Computed values

At the PBEsol level, MgZn<sub>2</sub>O<sub>3</sub> (#156) (pressure: 8 GPa) shows an average volume per atom of 11.3 Å3/atom.

At the revPBE level, bcc titanium shows an average volume per atom of 17.6 Å3/atom. Experiment gives it a volume of 17.68 Å³/atom (298 K, diffraction).

According to PBEsol, Sr2InTaO6 (C2/m) (+2% biaxial strain in the (100) plane) has an average volume per atom of 13.7 Å3/atom. Experiment gives unstrained Sr2InTaO6 (C2/m) a volume of 13.61 Å³/atom (diffraction).

At the Stillinger-Weber (force field) level, CdZn<sub>3</sub>S<sub>3</sub>Se (#6) ((001) plane strained biaxially by +0.5%) shows an average volume per atom of 22.0 Å3/atom.

At the PBE level, V11MnB6C2 (P2/m) shows an average volume per atom of 9.6 Å3/atom.

According to PBE, LiPt<sub>2</sub>Sn (#194) has an average volume per atom of 18.1 Å3/atom.

At the MACE-MPA-0 (machine-learned potential) level, Sr<sub>2</sub>HfPbO<sub>6</sub> (#25) shows an average volume per atom of 15.1 Å3/atom.

According to PBE, Si<sub>2</sub>GeSn (#25) has an average volume per atom of 24.7 Å3/atom.

According to PBEsol, HfAs (Fm-3m) has an average volume per atom of 19.3 Å3/atom.

According to PBEsol, V<sub>6</sub>CN<sub>5</sub> (#10) ((001) plane strained biaxially by +2%) has an average volume per atom of 8.7 Å3/atom.

At the r2SCAN level, HfTiB<sub>4</sub> (#191) (+1.2% uniaxial strain parallel to [0001]) shows an average volume per atom of 9.3 Å3/atom.

At the PBE level, BaCaHf2O6 (Pmm2) (at 2 GPa) shows an average volume per atom of 14.1 Å3/atom.

At the WC level, cubic cadmium selenide (#216) shows an average volume per atom of 28.3 Å3/atom. When CdSe (P63mc) is measured, the volume is 28.05 Å³/atom (diffraction).

At the rigid-ion Morse (force field) level, titanium orthosilicate (#160) shows an average volume per atom of 20.0 Å3/atom.

According to PBE+U, AgSbHf<sub>2</sub>O<sub>6</sub> (#146) has an average volume per atom of 16.0 Å3/atom.

According to PBE, NiSbTe<sub>4</sub> (#10) has an average volume per atom of 28.1 Å3/atom.

At the SevenNet-0 (machine-learned potential) level, ZrVSe4 (Pc) shows an average volume per atom of 21.9 Å3/atom.

At the PBE level, NiPd (#166) shows an average volume per atom of 13.3 Å3/atom.

At the PBE level, MoAl<sub>5</sub> (#182) shows an average volume per atom of 15.5 Å3/atom. As measured, it has a volume of 15.43 Å³/atom (diffraction).

According to LDA, LaPd<sub>5</sub> (#191) has an average volume per atom of 17.5 Å3/atom. Experiment gives it a volume of 17.97 Å³/atom (diffraction).

At the PBEsol level, tetragonal zircon bismuth vanadate (pressure: 9 GPa) shows an average volume per atom of 13.4 Å3/atom. Experimentally, BiVO4 (I41/amd) at ambient pressure has a volume of 14.63 Å³/atom (diffraction).

At the PBE+D3(BJ) level, SnSbCl (#156) (pressure: 4 GPa) shows an average volume per atom of 27.0 Å3/atom.

According to PBE, Pb<sub>4</sub>Sn<sub>2</sub>S<sub>4</sub>TeSe (#38) ((001) plane strained biaxially by -0.5%) has an average volume per atom of 29.5 Å3/atom.

At the LDA level, B2 ZrRu (Pm-3m) (+1.2% biaxial strain in the (001) plane) shows an average volume per atom of 16.8 Å3/atom. Experimentally, unstrained ZrRu (Pm-3m) has a volume of 17.16 Å³/atom (diffraction).